Simulation summary

Formula, Symmetry, System, Theory, Remark, Result, measured
orthorhombic Hf2TiCN2, No. 44, "neutral B in an interstitial position (B_i), calculated in a cell of 30 atoms", r²SCAN, -, DOS within ~0.4 eV of E_F 0.303 states/eV per atom, -
monoclinic Pb3ZrHfSnO9, No. 6, -, GGA-PBE, -, CBM effective mass 0.37 m_0, -
ordered Sn0.5Si0.5SSe, -, atomically thin sheet, GGA-PBE, doubtful, ionization potential 5.72 eV, -
SnSiO4, Cmmm, "(010) surface, 9.7 Å film", GGA-PBEsol, -, CBM depth below vacuum 5.71 eV, -
orthorhombic TiIrO4 (titanium iridium oxide), No. 65, "(100) surface plane, 12.7 Å thick", r²SCAN+D3(BJ)-ATM, -, DOS within ~0.2 eV of E_F 0.444 states/eV per atom, -
2H-tantalum disulfide, -, "atomically thin sheet, layer count 1", GGA-PBE, -, work function Φ 5.95 eV, TaS2 (P63/mmc): work function = 5.6 eV
orthorhombic hafnium silicate, No. 31, "(100) surface plane, 6.0 Å thick", r²SCAN, -, ionization potential 7.45 eV, -
tetragonal Fe6PtNi intermetallic, No. 123, "neutral Pt-on-Ni antisite defect (PtNi), calculated in a cell of 32 atoms", GGA-PBEsol, -, DOS within ~0.4 eV of E_F 1.006 states/eV per atom; spin polarisation near the Fermi level -43.58 %; M_tot per cell 67.92 μ_B; largest on-site spin moment 2.700 μ_B, -
YSc4N5, I4/mmm, "(110) surface, 6.9 Å film", GGA-PBEsol, -, work function Φ 3.27 eV, -
Al12Sb3PAs8, Cm, -, GGA-PBE, -, atomic volume 24.8 A^3/atom, -
monoclinic As2STe2, No. 8, "(010) surface plane, 3.9 Å thick", GGA-PBEsol, -, mean nearest-neighbor separation 2.441 angstrom; film thickness (nucleus to nucleus) 3.063 angstrom; shortest nearest-neighbor distance 2.261 angstrom, -
monoclinic ordered PtGe0.5Si0.5, No. 11, "(010) surface plane, 7.3 Å thick", r²SCAN+rVV10, -, surface energy 1.66 J m-2, -
rhombohedral BiSbSTe2, No. 160, "Se substituting for S (SeS), site fraction 1/7", HSE06@PBE, -, calculated widest DOS gap near the Fermi level E_F 0.315 eV; calculated E_gap (HOMO-LUMO) 0.315 eV, -
cubic Ni4TiSiO8, No. 216, -, HSE, -, largest on-site spin moment 1.691 μ_B, -
Nb2C, Pnma, "(100) surface, 5.4 Å film", GGA-PBE, -, DOS within ~0.2 eV of E_F 0.958 states/eV per atom, -
trigonal ordered In0.5Ga0.5S, No. 164, "atomically thin sheet, layer count 1", PBE+D3(BJ), -, mean nearest-neighbor separation 2.444 angstrom; thickness between the outermost atoms 4.950 angstrom; length of lattice vector a 3.721 angstrom, -
orthorhombic ordered W0.5Mo0.5O2, No. 65, -, PW91, -, DOS within ~0.2 eV of E_F 0.292 states/eV per atom, -
monoclinic ordered Mg0.25Zn0.75O, No. 8, "(010) surface plane, 8.1 Å thick", GGA-PBEsol, -, calculated band gap E_g 1.70 eV, "Mg0.25Zn0.75O (alloy, P63mc): band gap = 3.83 eV (film, optical absorption)"
tetragonal HgBa2CuO4 (mercury barium copper oxide), No. 123, "neutral O vacancy defect (VO) (5-fold site), 32-site supercell, all Δμ = 0 relative to the elemental phases", MACE-MPA-0 (machine-learned potential), -, energy of formation 2.54 eV, -
rhombohedral SrFe2HfO6 (strontium iron hafnium oxide), No. 146, -, GGA-PBE, -, largest on-site spin moment 3.729 μ_B, -
cubic ordered Al0.75Ga0.25P, No. 215, -, revPBE, -, atomic volume 21.3 A^3/atom, -
tetragonal silver(II) oxide, No. 131, "N substituting for O (NO), 12.5% N-doped", GGA-PBEsol, -, DOS within ~0.4 eV of E_F 0.438 states/eV per atom, -
tetragonal MgCuO2 (magnesium copper oxide), No. 141, "(001) surface plane, 9.1 Å thick", DFT-LDA, -, mean nearest-neighbor separation 2.001 angstrom; shortest nearest-neighbor distance 2.000 angstrom, -
trigonal ordered ZnS0.25Se0.25Te0.5, No. 156, -, SevenNet-l3i5 (machine-learned potential), -, c44 17.13 GPa; Hill-averaged Poisson ratio 0.336; longitudinal sound velocity v_l (polycrystalline) 3.831 km/s; isotropic aggregate V_S 1.906 km/s; Θ_D (elastic) 215.4 K, -
Mg3H2Cl4, I4/mmm, "(100) surface, 3.6 Å film", GGA-PBEsol, -, calculated band gap E_g 4.27 eV, -
trigonal Co2Ni intermetallic, No. 164, -, GGA-PBEsol, -, lowest zone-center optical phonon frequency (negative if imaginary) 128.1 cm-1, -
AsVO4, Cmcm, -, SevenNet-0 (machine-learned potential), -, G_Hill 36.80 GPa; E_Hill 95.38 GPa; maximum phonon frequency at Γ (simulation cell) 786.1 cm-1, -
monoclinic SrMgO4 (strontium magnesium oxide), No. 14, -, GGA-PBEsol, -, E_form -1.81 eV atom⁻¹, -
ZrGeO4, -, "(001) film, about 10 Å thick, with S for the outermost O", r²SCAN, -, calculated smallest direct gap 1.952 eV, -
α-Ga4GeO8, C2/m, "neutral O vacancy (next to 4 Ga), 26-atom cell, from the pure elements", GGA-PBEsol, -, energy of formation 4.61 eV, -
trigonal IrSn intermetallic, No. 164, "neutral Sn-on-Ir antisite defect (SnIr), 36-site supercell, μ_Ir at the Ir-rich limit", PET-OMAD-S (machine-learned potential), -, energy of formation 1.75 eV, -
rhombohedral CdSnS3 (cadmium tin sulfide), No. 148, "(11-20) surface plane, 6.6 Å thick", GGA-PBE, -, ionization potential 6.31 eV, -